DFT results

When SnZnO2 (P2_1/m, monoclinic) is calculated with LDA (VWN), the calculated bandgap is 1.10 eV. We ran HSEsol on skutterudite IrP3 and found that its calculated bandgap is 0.67 eV. We ran r²SCAN0 on Zn7Se2Te5 (R3m, rhombohedral) and found that its calculated bandgap is 2.37 eV. We ran GGA-PBEsol on PbPt6Sb (P4/mmm, tetragonal) (-0.75% strain applied along the [110] axis) and found that its calculated bandgap is 0.00 eV. We ran GW (G0W0@PBE) on Al2GaBN4 (Pm, monoclinic) and found that its calculated bandgap is 4.69 eV. We ran GGA-PBEsol on ZnHgSSe (R3m, rhombohedral) (remark: doubtful) and found that its calculated bandgap is 0.23 eV. When Al2BiLaO6 (Fm-3m, cubic) is calculated with HSE06@PBE, the calculated bandgap is 3.81 eV. We ran rSCAN on IrPtSi (F-43m, cubic) and found that its calculated bandgap is 0.00 eV. When SnGeSiN4 (Cm, monoclinic) (under biaxial strain of -0.5% in the (001) plane) is calculated with PBE0@PBE, the calculated bandgap is 3.03 eV. We ran LAK on Ga7Pd3 (Im-3m, cubic) and found that its calculated bandgap is 0.00 eV. We ran rev-vdW-DF2 on MoZrSi4 (F222, orthorhombic) and found that its calculated bandgap is 0.00 eV. When Hg2SbCl (R3m, rhombohedral) is calculated with r²SCAN, the calculated bandgap is 0.00 eV. We ran DFT-LDA on GeSc2Te4 (I-4m2, tetragonal) and found that its calculated bandgap is 0.15 eV. We ran DFT-LDA on In4PAs3 (R3m) and found that its calculated bandgap is 0.00 eV. We ran HSE06@PBE on BaSrHf2O6 (P4/mmm) (+1.5% biaxial strain in the (001) plane) and found that its calculated bandgap is 5.32 eV. When dolomite-type SrB2SnO6 (R-3, rhombohedral) is calculated with HSE06@PBE, the calculated bandgap is 5.36 eV. We ran r²SCAN on Ni2PtZrSi4 (Pm, monoclinic) and found that its calculated bandgap is 0.00 eV. We ran r²SCAN on Mn2As (P4/nmm, tetragonal) (spin-paired calculation) and found that its calculated bandgap is 0.00 eV. We ran GGA-PBE on Al2CuAg (P2/m, monoclinic) (under biaxial strain of -1.2% in the (001) plane) and found that its calculated bandgap is 0.00 eV. When CaGa2PbO6 (R-3) (at 3 GPa) is calculated with r²SCAN, the calculated bandgap is 2.78 eV. We ran PBEsol0 on Ga4Te2SeS (P3m1) and found that its calculated bandgap is 1.63 eV. We ran HSE06@PBE on MoSTe (R3m, rhombohedral) and found that its calculated bandgap is 0.73 eV. When MgS (P6_3mc, hexagonal) is calculated with GW (G0W0@PBE), the calculated bandgap is 4.93 eV. We ran GLLB-SC on ZrSrO3 (Cmcm, orthorhombic) and found that its calculated bandgap is 6.70 eV. When WSnLi2O6 (P4/m, tetragonal) is calculated with GW (G0W0@PBEsol), the calculated bandgap is 3.75 eV. When AlLuLa2O6 (C2/m, monoclinic) (-3.6% strain applied along the [010] axis) is calculated with PBE0@PBE, the calculated bandgap is 6.65 eV. When InAgLi4Si2 (R-3m, rhombohedral) (lattice fixed to that of Li4AgInGe2) is calculated with TPSS, the calculated bandgap is 0.00 eV. When Hf2ZrO6 (P-3m1) (at 15 GPa) is calculated with HSE06@PBE, the calculated bandgap is 5.68 eV. Experimentally, InSe (P63/mmc) has a band gap of 1.28 eV. When β-InSe is calculated with PBE+D3(BJ), the calculated bandgap is 0.40 eV. When FeNi2O3 (P-3m1) (-0.8% biaxial strain in the (10-10) plane) is calculated with GGA-PBEsol (remark: not the ground state), the calculated bandgap is 0.00 eV. As measured, LiGaS2 (Pna21) has a band gap of 3.93 eV (300 K, optical absorption). We ran GGA-PBEsol on LiGaS2 (Cm) and found that its calculated bandgap is 0.54 eV. When AlCu2Ni (R-3m, rhombohedral) (uniaxially strained by +2.25% along [0001], zero transverse strain) is calculated with DFT-LDA, the calculated bandgap is 0.00 eV.